Computed values

## (1 1 0)-oriented TaMn surface [#221], 8.6 Å slab
LDA results
DOS within ~0.2 eV of EF: 0.915 states/eV per atom
spin polarisation near the Fermi level: -16.61 %
largest on-site spin moment: 1.139 Bohr magnetons

## 1T-TiTe₂ [#164], Se_Te defect, substituted fraction x = 1/18
r2SCAN+D3(BJ) results
substitution energy E_sub: -0.67 eV

## Cs2SnBrI3 [Immm], neutral Sn vacancy, 35-atom cell
r2SCAN+D3(BJ) results
calculated largest Eg near the Fermi energy: 1.776 eV
calculated gap between the highest occupied and lowest unoccupied levels: 0.000 eV

## SrYIr₄ [#216], Sc_Y defect, substituted fraction x = 1/4
HSE06 results
DOS within ~0.4 eV of EF: 0.510 states/eV per atom

## Sr₃SSe₂ [#71]
rSCAN results
remark: doubtful
average electron effective mass: 0.40 mₑ

## (11-20)-oriented InAl₃BAs₅ surface [#160], 5.9 Å slab
HSE06 results
calculated electronic band gap: 0.61 eV

## (11-20)-oriented PtPd₅ surface [#187], 8.2 Å slab
r2SCAN results
DOS within ~0.2 eV of EF: 2.199 states/eV per atom

## (1 0 0)-oriented Hf₂PdCu₂ surface [#127], 3.4 Å slab
PBEsol results
E_surf: 2.01 J m-2

## MgLa₃AlS₇ [#173], P_S defect (site 3 of 3), substituted fraction x = 1/14
r2SCAN results
unit-cell parameter a: 10.30 Å
length of lattice vector c: 6.076 Å
average distance from the dopant site to its nearest neighbor: 2.370 Å
relative change in mean atomic volume: -0.140 %

## LaNiIn [#157], Co_Ni defect (6-fold site), substituted fraction x = 1/9
HSE06 results
DOS within ~0.4 eV of EF: 0.591 states/eV per atom

## V2CdBr6, neutral Br vacancy (next to 3 V) in a sheet, 27-atom cell
r2SCAN results
remark: not the ground state
VBM depth below vacuum: 4.87 eV

## Ni3Ti-type TiPt₃, Cd_Pt defect (site 2 of 2), dopant: Cd, 2.78%
r2SCAN results
unit-cell parameter a: 5.555 Å
length of lattice vector c: 9.084 Å
average nearest-neighbor distance at the 12-coordinate dopant site: 2.821 Å
relative change in mean atomic volume: 0.570 %

## CdSnS₂ [#186]
mBEEF results
average electron effective mass: 0.38 mₑ

## (0 1 0)-oriented CdZn₃S₃Se surface [#8], 3.9 Å slab
PBEsol results
VBM depth below vacuum: 6.19 eV

## SnO₂ [#137]
r2SCAN results
atomic volume: 11.4 Å³/atom
experiment: SnO2 (P42/mnm): volume = 11.92 Å³/atom (diffraction)

## MgPb₂S₂Se [#156], neutral Va_S defect (next to 3 Mg and 3 Pb), periodic cell with 24 atoms
HSE06 results
average outward relaxation of the first-neighbor shell around the defect: 0.045 Å
maximum change in position of a host atom: 0.290 Å

## HfTa₃C₄ [#65], neutral Oᵢ defect, periodic cell with 32 atoms
optB88-vdW results
DOS within ~0.4 eV of EF: 0.276 states/eV per atom

## Mg₃HgS₄ [#31], Ag_Mg defect (site 2 of 2), substituted fraction x = 1/12
PBEsol results
calculated largest Eg near the Fermi energy: 1.648 eV
calculated gap between the highest occupied and lowest unoccupied levels: 0.070 eV

## Y₂Si₂O₇ [#11], Nb_Si defect (site 2 of 2), substituted fraction x = 1/8
PBEsol results
net μ_spin per cell: 1 Bohr magnetons
largest on-site spin moment: 0.306 Bohr magnetons

## HfCrFeAl [#216]
r2SCAN results
unit-cell parameter a: 6.174 Å

## Ti3TaIn2 [P4/mmm], (110) surface, 4.6 Å film
PET-OMat-S (machine-learned potential) results
E_surf: 1.45 J m-2

## Rh4NiZn, (100) film, about 13 Å thick (on the ordered crystal's own axes), with Pt for the outermost Ni
PBEsol results
electron work function: 5.24 eV

## Hf₂Zr₂NbS₁₀ [#156], neutral Va_Hf defect (site 2 of 2), periodic cell with 45 atoms
r2SCAN+D3(BJ) results
average outward relaxation of the first-neighbor shell around the defect: -0.246 Å
maximum change in position of a host atom: 1.003 Å

## HfNiAl [P-62m], (10-10) surface, 11.8 Å film
PBEsol results
electron work function: 3.98 eV

## Ag2HgGeS2Se2 [Fmm2]
PBEsol results
calculated electronic band gap: 0.00 eV

## chalcopyrite AgInS2 [I-42d], Zr substituting for In, 25% Zr
EV93 results
net μ_spin per cell: 0.959 Bohr magnetons
largest on-site spin moment: 0.472 Bohr magnetons

## (1 1 0)-oriented Pt₃Si surface [#12], 9.1 Å slab
r2SCAN results
electron work function: 5.41 eV

## Ga3Al4As7 [Imm2], Sn substituting for As (site 2 of 4), 1 in 14
r2SCAN results
unit-cell parameter a: 4.001 Å
b: 28.36 Å
length of lattice vector c: 5.747 Å
average nearest-neighbor distance at the 4-coordinate dopant site: 2.618 Å
relative change in mean atomic volume: 2.020 %

## CsFeF4 [P4/nmm]
PBEsol results
remark: not the ground state
E_f: -2.41 eV/atom

## Rb₂IrO₂F₄ [#12], N_O defect, substituted fraction x = 1/8
HSE06 results
remark: doubtful: it includes the strain energy of another functional's geometry
substitution energy E_sub: 2.96 eV

## TiO2-II [Pbcn], Ba substituting for Ti, 1 in 16
PBEsol results
substitution energy E_sub: 6.04 eV

## (1 1 0)-oriented BaB₆ surface [#221], 12.0 Å slab
PBEsol+D3 results
remark: doubtful: it includes the strain energy of another functional's geometry
E_surf: 3.03 J m-2